Formula & Symmetry & Theory & Remark & Mean atomic volume [Å3/atom] & expt. \\
\hline
trigonal ZrTi$_3$Pd$_{12}$ & P-3m1 & r2SCAN+SOC & - & 15.1 & - \\
tetragonal ZrPtIn$_2$ & P4/mmm & r2SCAN & - & 19.8 & - \\
Tl2SeCl2Br4 & I4/m & MACE-MPA-0 (machine-learned potential) & - & 33.3 & - \\
monoclinic AgAuInAlTe$_4$ & C2 & r2SCAN+D3(BJ) & - & 31.4 & - \\
BaCaSnAs2 & Cmc21 & HSE06 & - & 30.4 & - \\
cubic TiVWMn & F-43m & PBEsol & - & 13.5 & - \\
orthorhombic InGa$_3$PSb$_3$ & Amm2 & r2SCAN & - & 28.0 & - \\
Cu5Ag4 & I4/mmm & PBEsol & - & 13.7 & - \\
orthorhombic In$_2$SnGeGa$_2$Te$_6$ & Amm2 & HISS & - & 28.6 & - \\
rhombohedral Mg$_4$Rh$_2$PtAu & R-3m & PBEsol & - & 15.2 & - \\
tetragonal BaRuO$_4$ & I4$_1$/a & r2SCAN & not the ground state & 16.7 & - \\
tetragonal Al$_2$PN & P4/mmm & PET-OMAD-S (machine-learned potential) & - & 12.5 & - \\
orthorhombic SrNiIn & Pnma & SevenNet-l3i5 (machine-learned potential) & - & 23.9 & - \\
tetragonal Zr$_2$FePtAs$_2$ & I-42d & MACE-MPA-0 (machine-learned potential) & - & 18.1 & - \\
monoclinic MgZn$_3$W$_4$O$_{16}$ & C2 & r2SCAN & - & 11.0 & - \\
CuSO4 & P21/m & PET-OMat-S+D3(BJ) (machine-learned potential) & not the ground state & 12.9 & CuSO4 (Pnma): volume 11.30 Å³/atom (diffraction) \\